Calculated properties

* zinc-blende GaAs (F-43m), neutral As vacancy, 32-atom cell, As-rich: PBE formation energy E_f 3.23 eV
* ZrTiS4 (P-3m1, No. 164), neutral Zr vacancy, 24 atoms per supercell, pure elements as reference: PBE+D3(BJ) formation energy E_f 8.94 eV
* Ge2Si5 (Cm), neutral Ge vacancy (site 4 of 4), 42-atom cell, Si-rich: PBE (remark: doubtful: it includes the strain energy of another functional's geometry) formation energy E_f 2.92 eV
* PbBi2TiO6 (R3, No. 146), neutral Li in an interstitial position, 30 atoms per supercell, pure elements as reference: PET-OMat-S (machine-learned potential) formation energy E_f -1.05 eV
* AuCu3-type lanthanum tristannide, neutral La self-interstitial, 32-atom cell, La-rich growth conditions: TPSS (remark: doubtful: it includes the strain energy of another functional's geometry) formation energy E_f 1.01 eV
* GaAl2P3 (Imm2), neutral H interstitial, 30-atom cell, from the pure elements: r2SCAN formation energy E_f 2.07 eV
* bcc tantalum metal, neutral lattice vacancy, 32 atoms per supercell, pure elements as reference: PBE formation energy E_f 2.91 eV; vs observed: Ta (Im-3m): vacancy formation energy 2.9 eV (by positron annihilation)
* ZrSi2 (zirconium disilicide) (Fddd, No. 70), neutral N in an interstitial position, 36-atom cell, Si-rich growth conditions: PBE formation energy E_f 0.23 eV